crystal & space group & case & method & cell volume per atom [A^3/atom] & experiment \\
\hline
Sm₈ZrPd₇Sb₁₆ & No. 119 & - & DFT (r2SCAN) & 25 & - \\
RbC8 & Fddd & - & DFT (r2SCAN) & 13 & - \\
tau7-Fe₂Al₃Si₃ & - & - & DFT (r2SCAN) & 13 & volume 13.52 Å³/atom (294 K, diffraction) \\
tantalum dioxide bromide (TaO₂Br) & No. 63 & - & hybrid DFT (HSE06) & 19 & - \\
AgMnBr4 & P21/c & - & r²SCAN+rVV10 & 27 & - \\
ZrTiTe4 & P2/m & - & vdW-DF3-opt2 & 28 & - \\
Li₆ZnGa₂ & No. 166 & - & DFT (r2SCAN) & 15 & - \\
NaTlTi4(PO4)6 & R-3 & - & hybrid DFT (HSE06) & 13 & - \\
chromous orthosilicate (Cr₂SiO₄) & No. 70 & - & hybrid DFT (HSE06) & 11 & volume 10.89 Å³/atom (diffraction) \\
Zr5Si3N & P63/mcm & - & DFT (r2SCAN) & 17 & - \\
As₂TeSe₆ & No. 12 & - & r²SCAN+D4 & 24 & - \\
Sm2V2O7 & Fd-3m & - & r²SCAN+U & 12 & - \\
Lu₄Zr₃O₁₂ & No. 2 & - & DFT (r2SCAN) & 13 & - \\
scheelite-type calcium molybdenum oxide & No. 88 & - & r²SCAN+rVV10 & 13 & volume 12.99 Å³/atom (298 K, diffraction) \\
Ho₆Ni₆In₆H & No. 174 & spin-unpolarized & DFT (r2SCAN) & 19 & - \\
KGd(CO₃)₂ & No. 156 & - & DFT (r2SCAN) & 13 & - \\
Zr6C5 & C2/m & - & DFT (r2SCAN) & 14 & - \\
Bi₁₂In₃CrO₂₈ & No. 1 & - & DFT (r2SCAN) & 15 & - \\
Sc₂Co₂Ni₁₅ & No. 166 & - & DFT (r2SCAN) & 12 & - \\
NdAu₂Sn & No. 194 & - & DFT (r2SCAN) & 23 & - \\
NbGe32Si31 & P-43m & - & r²SCANh & 21 & - \\
ZnIn₂GeO₆ & No. 146 & - & DFT (r2SCAN) & 11 & - \\
Rb16K7CrRh8Cl48 & P1 & - & HSEsol & 31 & - \\
Ag2HgSnS4 & I-42m & - & hybrid DFT (HSE06) & 25 & - \\
GeSb₄Se₇ & No. 164 & - & r²SCAN+rVV10 & 26 & - \\
Ba24RhSn7O40 & I-4 & - & DFT (r2SCAN) & 19 & - \\
HgIn₄Sb₄Te & No. 160 & - & DFT (r2SCAN) & 35 & - \\
La₁₆Pd₃₁B₃₂C₁₆Sb & No. 121 & - & DFT (r2SCAN) & 14 & - \\
C15 CaNi₂ & - & - & DFT (r2SCAN) & 15 & - \\
Sc₂NiSi₃ & No. 191 & - & DFT (r2SCAN) & 16 & - \\
ThZr₁₅O₃₂ & No. 1 & - & PBE0 & 12 & - \\
Cs₃Bi₄ & No. 71 & - & r²SCAN+rVV10 & 50 & - \\